crystal	symmetry	system	functional	Néel temperature by linear response [K]	experiment
tetragonal cobalt trifluoride	P4/mbm	-	r2SCAN linear response, Monte Carlo	559	CoF3 (perovskite): Néel temperature 460 K
CaVHO2	P4/mmm	-	r2SCAN linear response, Monte Carlo	537	-
cubic FeCsO<sub>2</sub>	Fd-3m	-	r2SCAN linear response, Monte Carlo	1150	-
tetragonal CoLa<sub>2</sub>O<sub>4</sub>	I4/mmm	-	r2SCAN linear response, Monte Carlo	252	CoLa2O4 (Cmce): Néel temperature 275 K
orthorhombic KCuCO<sub>3</sub>F	Pmc2<sub>1</sub>	-	r2SCAN linear response, Monte Carlo	60	-
SrCoN	P42/mmc	-	r2SCAN linear response, Monte Carlo	579	-
cubic rubidium nickel fluoride	-	transition: Néel	r2SCAN linear response, Monte Carlo	259	-
Ba2Ru2O7	C2	transition: Néel	r2SCAN linear response, Monte Carlo	337	-
chalcopyrite-type copper iron selenide	-	-	r2SCAN linear response, Monte Carlo	617	-
tetragonal ReSiO<sub>4</sub>	I4<sub>1</sub>md	transition: Néel	r2SCAN linear response, Monte Carlo	370	-
tetragonal PdNiRb<sub>2</sub>F<sub>6</sub>	P4/mmm	transition: Néel	r2SCAN+U linear response, Monte Carlo	433	-
CsCoO2	I-42d	transition: Néel	PBE+U linear response, Monte Carlo	735	CsCoO2 (Cmce): Néel temperature 423.7 K (by muon-spin relaxation)
SrCoH3	Pm-3m	-	r2SCAN linear response, Monte Carlo	304	-
TbCu3Fe4O12	Im-3	-	r2SCAN linear response, Monte Carlo	606	Néel temperature 240 K (A-site-ordered quadruple perovskite, coincides with Cu-Fe charge-transfer transition)
rhombohedral Ni<sub>4</sub>MgO<sub>5</sub>	R-3m	-	r2SCAN linear response, Monte Carlo	358	-
rhombohedral MnNi<sub>4</sub>O<sub>5</sub>	R-3m	-	r2SCAN linear response, Monte Carlo	395	-